Simulation summary

- AlCu [#187]: DFT (PBEsol) formation energy per atom -0.13 eV per atom; vs lab value: AlCu (C2/m): formation enthalpy -9.5 kcal/mol (298 K)
- h-BN, +0.8% [11-20] uniaxial strain: GFN1-xTB (tight binding) (remark: doubtful) harmonic average of the effective mass of holes over crystal directions 1.258 mₑ
- As5Ga4In2Sb [#156], uniaxially strained by +2% along [11-20], zero transverse strain: HSE06 hybrid DFT (remark: doubtful: the step to a band edge, which was taken from another method's bands, may not hold here) theoretical band-gap energy 0.00 eV
- Ga3InSSe3 [#156]: PET-MAD-S 1.6+D3(BJ) (machine-learned potential) wavenumber of the lowest-lying optical phonon at the Brillouin zone centre (negative if imaginary) 20.03 1/cm
- Al2AsP [#156]: PBE0 theoretical direct gap Eg,dir 3.401 eV
- PtSiZr [#216], biaxially strained by -1.5% in the (001) plane: DFT-LDA wavenumber of the lowest-lying optical phonon at the Brillouin zone centre (negative if imaginary) 221.9 1/cm
- B6Y [#221]: PBEsol+SOC DOS at EF 0.121 states/eV per atom
- zincblende CdTe, biaxially strained by -0.75% in the (001) plane: Stillinger-Weber (force field) volume 34.1 Å³/atom; vs lab value: unstrained CdTe (F-43m): volume 34.01 Å³/atom (diffraction)
- Ge3N8PbSi2 [#6], -3.6% [010] uniaxial strain: PW91 electron band mass 0.36 mₑ
- Si7Ta6W [#12]: MACE-MPA-0 (machine-learned potential) wavenumber of the lowest-lying optical phonon at the Brillouin zone centre (negative if imaginary) -69.30 1/cm
- IrSi [#198]: MACE-MPA-0 (machine-learned potential) longitudinal wave velocity of the polycrystalline aggregate 5.639 km s⁻¹, transverse elastic wave velocity in the polycrystal 2.900 km s⁻¹, θD from the mean sound velocity 409.2 K
- S4Se2Zr3 [#164]: PBE+D3(BJ) formation energy per atom -1.56 eV per atom